Simulation summary

When B6Bi (R-3m) is calculated with PBEsol+D3(BJ), the theoretical Eg (direct) is 1.196 eV.

We ran rMGGAC on RbBrCl2 (R-3m) and found that its theoretical Eg (direct) is 3.412 eV.

When vacancy-ordered double perovskite Rb2SnCl6 (Fm-3m) is calculated with HSE03, the theoretical Eg (direct) is 3.611 eV. In the lab, it shows an optical gap of 4.42 eV (powder, diffuse reflectance).

We ran PBEsol+D3(BJ) on BaSrCa2Se8 (P422) (on the lattice of BaSrCa2Te8) and found that its theoretical Eg (direct) is 1.229 eV.